r²SCAN+rVV10 gives AgLiSiS3 in P21/c, #14 an average volume per atom of 20.6 A^3/atom.
PET-MAD, on structures that it relaxed and DFT didn't predicts that Al6Ca2SrC6 (2-1-11) in P-31m, #162 (remark: on (2−1−11), O next to Ca and Sr, H to C, Ca and Sr) has a MLIP activation barrier Ea for dissociation of adsorbed H2O at MLIP-optimized geometries of 0.01 eV and a H2O dissociation TS energy from a machine-learning potential on structures it optimized of -0.88 eV.
r²SCAN+rVV10 predicts that Th3UC4 in P4/mmm has a computed electronic band gap of 0.00 eV.
r²SCAN+rVV10, with faces that a learned potential relaxed and DFT didn't predicts that HfAlKSiN4 in P21/m, #11 has an E_f (5 nm NP, from slabs relaxed by MLIP, not DFT) of -1.256 eV/atom.
DFT (r2SCAN) gives Nb3Ga in P4/mmm an enthalpy of formation of -0.15 eV/atom.
the study of doping limits (r²SCAN+rVV10, against HSE06's band edges) predicts that NbNaSe2 in P63/mmc, #194 has a p-type doping limit above the VBM of -2.69 eV and an n-type doping limit below the CBM of 0.56 eV.
r²SCAN+rVV10 predicts that IrLa2As2 in P63/mmc, #194 (remark: the magnetic order is undecided) has a largest site-resolved magnetic moment of 0.13 μ_B, a magnetisation μ0M of 0.02 T, a magnitude of the spin polarisation P at the Fermi energy of 25 % and a FM stabilisation energy against the most favourable competing order of 4 meV per magnetic atom.
r²SCAN+U predicts that TaTiCrO6 in Pc, #7 (remark: the magnetic order is undecided) has a largest site-resolved magnetic moment of 2.43 μ_B, a magnetisation μ0M of 0.37 T and a FM stabilisation energy against the most favourable competing order of -1 meV per magnetic atom.
DFT (r2SCAN) predicts that LiCaCuSi in Pmmn has a magnetic moment per atom of 0.00 μB/atom.
DFT-PBEsol predicts that RhAcSi3 in I4mm, #107 has a bulk modulus B0 of 121 GPa.
r²SCAN+rVV10 predicts that Pa3KO8 (0001) in R-3m, #166 has a surface formation energy of 0.18 J/m2.
Experiment gives Al2MgO4 (Fd-3m) a volume of 9.45 Å³/atom (diffraction). DFT (r2SCAN) predicts that Al2MgO4 in P2/c, #13 has an average volume per atom of 9.3 A^3/atom.
r²SCAN+U predicts that ThNiO3 in Pnma, #62 has a magnetic moment per atom of 0.00 μB/atom.
DFT (r2SCAN) predicts that Ti4Mn4Si7 in I4/mmm has an average volume per atom of 13.3 A^3/atom.
DFT (r2SCAN) predicts that the (051) surface of Ti2Si in Immm has a surface formation energy of 2.02 J/m2.
a search for surface states (r²SCAN) predicts that TlGaTe2 in C2/c has a computed total extent of surface states into the band gap of 0.00 eV, a computed intrusion of filled surface bands into the bulk gap of 0.00 eV and a computed energy depth to which empty surface states extend into the bandgap of 0.00 eV.